DFT results

formula; symmetry; system; functional; remark; result; measured
Hf5TaC4; C2/m; -; r2SCAN meta-GGA; -; "modulus of rigidity (G) 73 GPa; modulus of elasticity in tension 195 GPa"; -
LaBiS; P4/nmm; -; r2SCAN+rVV10; -; net magnetization 0.0 μB/atom; -
Sc2NiGe6; Cmce, No. 64; -; r2SCAN meta-GGA; -; net magnetization 0.0 μB/atom; -
Y3RhSb3; P3m1, No. 156; elements: metals; r2SCAN meta-GGA; another defect is cheaper; lowest E_f (antisite pair) 3.43 eV; -
KMg2V4Si8O24; C2/m, No. 12; -; r2SCAN meta-GGA; -; net magnetization 0.0 μB/atom; -
Sr3Zn2As2S2; C2/c; -; G0W0 with spin-orbit coupling; -; calculated bandgap energy 2.8 eV; -
La2Mo3O12; C2/c, No. 15; -; HSE06 hybrid DFT; -; "calculated direct band gap 5.10 eV; calculated band gap with SOC 5.09 eV"; band gap = 3.6 eV (crystalline La2Mo3O12 with isolated MoO4 tetrahedra, powder, diffuse reflectance)
Cu6Al19Se32; Cm, No. 8; -; r2SCAN meta-GGA; -; mean atomic volume 23 Å³ per atom; -
ScGeTe3; P-31m; -; HSE06 hybrid DFT; -; calculated bandgap energy 1.0 eV; -
In2V3Cl8; P63mc; -; HSE06 hybrid DFT; -; calculated direct band gap 2.72 eV; -
InSb4Te7; P-3m1, No. 164; -; r2SCAN+rVV10; -; enthalpy of formation -0.2 eV/atom; -
Zr3Cd2B4; P-3m1, No. 164; -; r2SCAN meta-GGA; -; "average surface energy of the equilibrium crystal shape 1.40 J/m²; dominant facet family's share of the equilibrium crystal shape (ECS) area 50 %; equilibrium crystal shape (ECS) flatness 2.72; elongation of the equilibrium morphology 1; formation energy of a 5-nanometer particle -0.531 eV/atom"; -
MgBeSi2P4; Pc, No. 7; -; HSEsol; -; mean atomic volume 18 Å³ per atom; -
ScHf3N4Te2; P-3m1, No. 164; -; r2SCAN meta-GGA; -; enthalpy of formation -1.6 eV/atom; -
Pd5B2; P-3m1, No. 164; -; r2SCAN meta-GGA; -; net magnetization 0.0 μB/atom; -
Hf2GaC; R-3m, No. 166; -; r2SCAN meta-GGA; -; "ρ 11.30 g cm⁻³; decomposition energy (negative if stable) 43 meV/atom; cohesive energy Ec 6.62 eV/atom; density of states at the Fermi energy 0.25 per eV per atom"; -